DFT-r2SCAN run on NbGaO₄ (#13), (0 1 0) face, 11.1 Å slab finished: electron affinity (EA) = 4.53 eV
HSEsol run on Cu₆Pt (#148), (101̄1) face, 12.9 Å slab finished: electronic DOS in a window of about ±0.2 eV centered on the Fermi energy = 0.247 states/eV per atom
SOGGA run on SnIn₂Au₄Sb (#139), substitutional gallium impurity at the tin site (GaSn), site fraction 1/4 (remark: doubtful) finished: electronic DOS in a window of about ±0.4 eV centered on the Fermi energy = 0.380 states/eV per atom
DFT-HSE06 run on CsIBr₂ (#166), (112̄0) face, 16.1 Å slab finished: electron affinity (EA) = 3.65 eV
AM05 run on SnZrScC (#187), neutral tin interstitial (Snᵢ), supercell size: 32 atoms, reference: pure elements (remark: doubtful: it includes the strain energy of another functional's geometry) finished: formation enthalpy = 3.49 eV
optB88-vdW run on PdNbSi (#62), (0 1 0) face, 7.5 Å slab finished: electronic DOS in a window of about ±0.2 eV centered on the Fermi energy = 0.763 states/eV per atom
BEEF-vdW run on Sn₂Co (#140) finished: electronic DOS in a window of about ±0.4 eV centered on the Fermi energy = 0.638 states/eV per atom
DFT-HSE06 run on Ag₄TiSc (#123), (1 1 0) face, 9.7 Å slab finished: total magnetic moment per atom = 0.29 μB per atom
SCAN+rVV10 run on Mg₂CaS₃ (#71), (0 1 0) face, 10.8 Å slab finished: valence band maximum below the vacuum level = 5.49 eV
DFT-r2SCAN run on Ag5Al, (10-10) film, about 9 Å thick ({11-20} on the underlying hexagonal axes), with Au for the outermost Ag finished: electronic DOS in a window of about ±0.2 eV centered on the Fermi energy = 0.323 states/eV per atom
DFT-HSE06 run on SnWV (#139), (1 1 0) face, 4.5 Å slab (remark: doubtful) finished: work function φ = 4.72 eV
DFT-r2SCAN run on Zn₂CdO₃ (#9), (0 1 0) face, 10.1 Å slab finished: electron affinity (EA) = 4.70 eV
PET-OMAD-S (machine-learned potential) run on Zr₄MgSe₈ (#12), substitutional iodine impurity at the selenium site (ISe) (site 1 of 3), site fraction 1/16 finished: substitutional energy = 0.71 eV
DFT-r2SCAN run on BeAg2SnSe4 (I-42m) finished: mean atomic volume = 24.5 A^3/atom
PBEsol+DMFT run on IrNi₅Co₂ (#139) finished: largest lasting magnetic moment of any d shell in the paramagnetic regime = 1.089 μB, instantaneous d-shell moment (maximum over sites) = 1.707 μB, m*/m_band = 2.337
DFT-PBEsol run on Mn₃Zr₃Ge₂Si (#189), (101̄0) face, 11.3 Å slab finished: total magnetic moment per atom = 0.73 μB per atom
DFT-HSE06 run on PdCoLa₂C (#123) finished: theoretical energy gap = 0.00 eV
HISS run on Zn₂MgO₃ (#20), (1 1 0) face, 8.6 Å slab finished: theoretical energy gap = 3.75 eV [observed: Zn2MgO3 (alloy, P63mc): band gap 3.99 eV (film, optical transmission)]
optPBE-vdW run on AgCuPS4 (I-4) finished: electronic DOS in a window of about ±0.4 eV centered on the Fermi energy = 0.564 states/eV per atom
HSE12s run on Al₂Pd (#225) (remark: doubtful) finished: electronic DOS in a window of about ±0.4 eV centered on the Fermi energy = 0.285 states/eV per atom
SevenNet-l3i5 (machine-learned potential) run on TaCaBa₂O₆ (#12) finished: incompressibility = 106 GPa
MACE-MPA-0 (machine-learned potential) run on Cu₅AgNi (#160), (112̄0) face, 5.2 Å slab finished: γ_surf = 1.32 J/m²
DFT-r2SCAN run on Al₄Ga₃Ba (#123), neutral hydrogen interstitial defect (Hᵢ), supercell size: 32 atoms, reference: pure elements finished: formation enthalpy = 0.61 eV
DFT-HSE06 run on Zn₅Au₄Y₂ (#69), neutral vacant zinc site (VZn) (site 1 of 3), supercell size: 33 atoms, reference: pure elements (remark: doubtful: it includes the strain energy of another functional's geometry) finished: formation enthalpy = 1.10 eV
DFT-HSE06 run on CoMo₅Ta₆ (#71) finished: heat of formation = -0.17 eV atom⁻¹
DFT-r2SCAN run on Zr₈C₄O₃ (#12) finished: unit cell dimension a = 9.281 Å, unit cell dimension b = 9.334 Å, lattice parameter c = 6.559 Å
vdW-DF3-opt1 run on In₄ZrSc₅ (#123), (1 1 0) face, 7.0 Å slab finished: electronic DOS in a window of about ±0.2 eV centered on the Fermi energy = 1.173 states/eV per atom
MACE-MPA-0+D3(BJ) (machine-learned potential) run on Au₄Tl₂S₃ (#59), neutral sulfur interstitial (Sᵢ), supercell size: 36 atoms, reference: pure elements finished: formation enthalpy = 0.67 eV
DFT-PBEsol run on ordered BaPdSe₀.₅S₁.₅ (#6) finished: mean atomic volume = 25.4 A^3/atom
SevenNet-l3i5 (machine-learned potential) run on SnGaPdSc₃ (#139) finished: Voigt–Reuss–Hill shear modulus = 16.49 GPa, VRH-averaged elastic modulus E = 46.21 GPa, maximum phonon frequency at Γ (simulation cell) = 220.4 1/cm, energy relative to the composition-weighted average of Sc₃PdGa₂ and Sc₃PdSn₂ in their P4/mmm forms = 2.757 meV atom⁻¹, Voigt-Reuss-Hill Poisson ratio ν_VRH = 0.401, longitudinal wave velocity of the polycrystalline aggregate = 4.116 km s⁻¹
GFN1-xTB (tight binding) run on HfPt4Se10 (P-3m1), neutral Se vacancy (site 3 of 5), 45-atom cell finished: electronic DOS in a window of about ±0.4 eV centered on the Fermi energy = 0.392 states/eV per atom
DFT-PBEsol run on Cu₆La₂Sr (#191) finished: electronic DOS in a window of about ±0.2 eV centered on the Fermi energy = 0.620 states/eV per atom, Voigt–Reuss–Hill shear modulus = 19.67 GPa, VRH-averaged elastic modulus E = 53.77 GPa, elastic constant C11 = 106.6 GPa, elastic constant C12 = 72.26 GPa, elastic constant C13 = 51.06 GPa